Simulation summary

Sr2Rh2Cu15 (R-3m) was studied in DFT-r2SCAN, where its volume equals 14 Å³/atom.

Within DFT-r2SCAN, BaThN₂ (#194) is found to have a volume of 20 Å³/atom.

Within r²SCAN+rVV10, AlV₃O₉ (#15) is found to have a volume of 14 Å³/atom.

Within DFT-r2SCAN, NiTa₈C₄S₈ (#166) is found to have a volume of 15 Å³/atom.

Within DFT-r2SCAN, AgMg₂GaS₄ (#121) is found to have a volume of 22 Å³/atom.

MgNb₂N₃ (#193) was studied in DFT-r2SCAN, where its volume equals 10 Å³/atom.

SrCa₂CdO₄ (#65) was studied in HSEsol, where its volume equals 14 Å³/atom.

Within DFT-r2SCAN, LiZn₂GaS₄ (#121) is found to have a volume of 20 Å³/atom.

Within r²SCANh, NaGaO₂ (sodium gallate) (#166) is found to have a volume of 10 Å³/atom. Experimentally, NaGaO2 (Pna21) has a volume of 13.12 Å³/atom (diffraction).

Within DFT-r2SCAN, alpha-tantalum hemicarbide (#164) is found to have a volume of 14 Å³/atom. Experimentally, it has a volume of 13.77 Å³/atom (293 K, diffraction).

ScAlO₃ (scandium aluminate) (#148) was studied in DFT-r2SCAN, where its volume equals 10 Å³/atom. In experiments on ScAlO3 (Pnma), the volume is 9.30 Å³/atom (293 K, diffraction).

Within r²SCAN+rVV10, Nb₃SBr₆Cl (#8) is found to have a volume of 25 Å³/atom.

Within DFT-r2SCAN, B-niobium(V) oxide is found to have a volume of 12 Å³/atom. In experiments on it, the volume is 11.91 Å³/atom (diffraction).

Hf₄ZnC₂N (#194) was studied in DFT-r2SCAN, where its volume equals 14 Å³/atom.

Within HSEsol, ZnAlPS (R3m) is found to have a volume of 20 Å³/atom.

BiCuP₂S₆ (#148) was studied in r²SCAN+rVV10, where its volume equals 22 Å³/atom.

HfS₃ (hafnium trisulfide) (#11) was studied in r²SCAN+D4, where its volume equals 21 Å³/atom.

Within DFT-r2SCAN, Sr₂LaNbO₆ (#14) is found to have a volume of 15 Å³/atom.

Ti₄NbN₄ (#87) was studied in DFT-PBEsol, where its volume equals 10 Å³/atom.

Mg2CdTe3 (I-4m2) was studied in r²SCAN+rVV10, where its volume equals 34 Å³/atom.

Within r²SCAN+rVV10, BaSr₂Sn₃O₉ (#5) is found to have a volume of 13 Å³/atom.

CrMnB2 (Amm2) was studied in DFT-PBEsol, where its volume equals 8 Å³/atom.

LaS₃ (#63) was studied in rev-vdW-DF2, where its volume equals 22 Å³/atom.

MnGaAl (P4/nmm) was studied in DFT-r2SCAN, where its volume equals 15 Å³/atom.

Within DFT-r2SCAN, Na2Tl4Pb3 (C2/m) is found to have a volume of 29 Å³/atom.

Within r²SCAN+rVV10, LaTe₂ (lanthanum ditelluride) (#28) is found to have a volume of 32 Å³/atom. In the lab, LaTe2 (P4/nmm) shows a volume of 31.74 Å³/atom (diffraction).

Zn₃Ti₂O₇ (#36) was studied in DFT-HSE06, where its volume equals 10 Å³/atom.

Y2RuO6 (P21/c) was studied in DFT-r2SCAN, where its volume equals 13 Å³/atom.

AgPt₂Se₄ (#10) was studied in r²SCAN+rVV10, where its volume equals 22 Å³/atom.

Within DFT-HSE06, Cu₂O (copper(I) oxide) (#224) is found to have a volume of 13 Å³/atom. Measurements on Cu2O (Pn-3m) find a volume of 12.96 Å³/atom (diffraction).

Within HSEsol, rock-salt yttrium mononitride (#225) is found to have a volume of 14 Å³/atom. Measurements on it find a volume of 14.50 Å³/atom (diffraction).

TlTaO₄ (#13) was studied in r²SCANh, where its volume equals 13 Å³/atom.